First-principles data

According to r2SCAN, ThOTe [P4/nmm] has a V/N of 24.4 Å3/atom. Experimentally, it has a volume of 21.27 Å³/atom (100 K, diffraction).
At the r²SCAN+rVV10 level, SrHfZn<sub>3</sub> [R-3m] shows a V/N of 22.8 Å3/atom.
At the r2SCAN level, CaY<sub>4</sub>AgAlBi [P2<sub>1</sub>/m] shows a V/N of 28.9 Å3/atom.
At the LDA level, BaAg<sub>2</sub> [P6/mmm] shows a V/N of 27.0 Å3/atom. In experiments on BaAg2 (Imma), the volume is 27.99 Å³/atom (293 K, diffraction).
At the r2SCAN level, Ba6La3Cu6Ta3O25 [Cmmm] shows a V/N of 13.3 Å3/atom.
According to r2SCAN, β-ThCl<sub>4</sub> has a V/N of 27.7 Å3/atom. Experiment gives ThCl4 (I41/amd) a volume of 26.98 Å³/atom (diffraction).
At the r2SCAN level, K<sub>2</sub>BiPaO<sub>6</sub> [Fm-3m] shows a V/N of 15.5 Å3/atom.
According to r²SCAN+rVV10, Bi<sub>2</sub>SeS<sub>2</sub> [Pnma] has a V/N of 26.6 Å3/atom.
At the r2SCAN level, Pd<sub>5</sub>Se<sub>4</sub> [P2<sub>1</sub>/c] shows a V/N of 18.8 Å3/atom.
At the r2SCAN level, AgSe [P63mc] shows a V/N of 25.6 Å3/atom.
According to r2SCAN, GaO [Pbca] has a V/N of 14.4 Å3/atom.
According to r2SCAN, SrMo<sub>2</sub>O<sub>7</sub> [R-3m] has a V/N of 27.4 Å3/atom.
According to r2SCAN, Hf<sub>3</sub>WOs<sub>2</sub>N [Fd-3m] has a V/N of 15.9 Å3/atom.
At the r2SCAN level, Sc<sub>2</sub>Ru<sub>3</sub>Si [R-3m] shows a V/N of 15.8 Å3/atom.
At the r2SCAN level, Ni<sub>4</sub>FeO<sub>5</sub> [I4/m] shows a V/N of 9.2 Å3/atom.
According to r²SCAN+rVV10, LaAgTe<sub>2</sub> [P-42<sub>1</sub>m] has a V/N of 33.2 Å3/atom.
At the PBEsol level, Nb32Ge15B [Cm] shows a V/N of 16.6 Å3/atom.
According to r2SCAN, Cu2CdSnSeS3 [Cm] has a V/N of 22.0 Å3/atom.
According to r2SCAN, Ti<sub>16</sub>N<sub>17</sub> [P-6m2] has a V/N of 9.5 Å3/atom.
According to r²SCAN+U+rVV10, CuCrO<sub>4</sub> [P-1] has a V/N of 14.1 Å3/atom.
According to r2SCAN, KB<sub>21</sub>H<sub>18</sub> [P6<sub>3</sub>/m] has a V/N of 9.6 Å3/atom. When KB21H18 (C2) is measured, the volume is 9.38 Å³/atom (diffraction).
At the r2SCAN level, LiCaB<sub>9</sub> [C2/m] shows a V/N of 9.8 Å3/atom.
According to r2SCAN, Lu<sub>2</sub>NiAl [Fm-3m] has a V/N of 19.9 Å3/atom.
At the HSE06+D3 level, MoTe2 [P63/mmc] shows a V/N of 23.6 Å3/atom. In experiments on it, the volume is 24.96 Å³/atom (diffraction).
According to r2SCAN, Ti<sub>26</sub>CuC<sub>26</sub> [Fm-3m] (spin-restricted) has a V/N of 10.3 Å3/atom.
At the r2SCAN level, Ba<sub>3</sub>Pd<sub>7</sub>B<sub>2</sub> [R-3m] shows a V/N of 18.8 Å3/atom.
According to r²SCAN+rVV10, Ti2CBi [R-3m] has a V/N of 15.9 Å3/atom.
At the r2SCAN level, CmZn<sub>15</sub>GaGe<sub>15</sub>As<sub>24</sub>P<sub>8</sub> [P1] shows a V/N of 22.1 Å3/atom.
At the r2SCAN level, CaSO<sub>3</sub> [P6<sub>3</sub>] shows a V/N of 13.5 Å3/atom.
At the r²SCAN+rVV10 level, AcSCl [Pbca] shows a V/N of 30.6 Å3/atom.
According to r2SCAN, Ba<sub>2</sub>NdBiO<sub>6</sub> [P2<sub>1</sub>/c] has a V/N of 16.7 Å3/atom.
According to r²SCAN+D4, YSc3Hf5Ge8Se24 [Cm] has a V/N of 25.5 Å3/atom.